Simulation summary

DFT (PBEsol) gives dititanium nitride (P-3m1, No. 164) a volume of 12.1 Å³/atom. When Ti2N (I41/amd) is measured, the volume is 12.58 Å³/atom (diffraction). DFT (PBEsol) predicts that a 2D slab of cesium selenide has a computed band gap of 1.47 eV.